First-principles data

| crystal | symmetry | case | theory | remark | formation enthalpy [eV atom⁻¹] | experiment |
|---|---|---|---|---|---|---|
| Al2Ge2O7 | C2/c, #15 | - | PBE | doubtful: it includes the strain energy of another functional's geometry | -2.22 | - |
| Y4SO5 | P2_12_12, #18 | - | PBEsol | - | -3.28 | - |
| NiTiCl6 | R3, #146 | - | MACE-MPA-0+D3(BJ) (machine-learned potential) | - | -1.37 | - |
| SrAg2AlSb | I4mm, #107 | - | PBE | doubtful: it includes the strain energy of another functional's geometry | -0.38 | - |
| In3Al3As2PBi3 | Cm | - | PET-OMat-S+D3(BJ) (machine-learned potential) | - | -0.02 | - |
| ZrScAgHg5 | Amm2 | - | MACE-MPA-0 (machine-learned potential) | - | -0.14 | - |
| ordered AlP0.5Sb0.375As0.125 | R3m, #160 | - | PW91 | doubtful: it includes the strain energy of another functional's geometry | -0.41 | - |
| ordered ZnSi0.25Ge0.75N2 | P1, #1 | - | PET-MAD-S 1.6 (machine-learned potential) | - | -0.53 | - |
| MoP2 | C2/m, #12 | - | optB88-vdW | doubtful: it includes the strain energy of another functional's geometry | -0.46 | - |
| SnCSi22 | P1, #1 | - | LDA | doubtful: it relaxed to a cell whose proportions differ from the given one's by over 8% | 0.07 | - |
| ilmenite-type NaNbO3 | - | - | LDA | doubtful: it includes the strain energy of another functional's geometry | -2.80 | NaNbO3 (Pbcm): formation enthalpy -1315.9 kJ/mol (298 K) |
| BiSb3Se3Te3 | Cm, #8 | - | r2SCAN+D3(BJ) | - | -0.23 | - |
| WMo2S6 | Cm | sheet, 1 layer | LDA | doubtful: it includes the strain energy of another functional's geometry | -1.03 | - |
| MgSiO3 | C2/m, #12 | - | PBE | - | -2.86 | MgSiO3 (enstatite, Pbca): formation enthalpy -1547.8 kJ/mol (298 K) |
| monoclinic Ag2CO3 | - | - | PBE+D3 | doubtful: it includes the strain energy of another functional's geometry | -0.75 | formation enthalpy -505.8 kJ/mol (298 K) |
| Ir3Pt | Pm-3m, #221 | - | PBEsol | - | 0.09 | - |
| La4Si3O12 | R-3m, #166 | - | MACE-MPA-0 (machine-learned potential) | - | -3.20 | - |
| In3Sb3SeTe5S3 | Cm, #8 | - | PBE+D3 | - | -0.34 | - |
| PdAuSn8 | C222, #21 | - | LDA | - | -0.18 | - |
| ordered In0.75Al0.125Ga0.125Te | Amm2, #38 | - | PET-MAD-S 1.6 (machine-learned potential) | - | -0.41 | - |
| hR6-CaSi2 | - | - | r2SCAN | doubtful: it includes the strain energy of another functional's geometry | -0.43 | formation enthalpy -113.4 kJ/mol (6-layer polytype, powder, 298 K, Knudsen effusion mass spectrometry and microbalance) |
| FePtSi2 | P21 | - | PET-OMat-S (machine-learned potential) | - | -0.43 | - |
| Al3GaSe4 | I-42m | - | r2SCAN | - | -0.40 | - |
| LiRuIn2 | Fm-3m, #225 | - | PBE | doubtful: it includes the strain energy of another functional's geometry | -0.13 | - |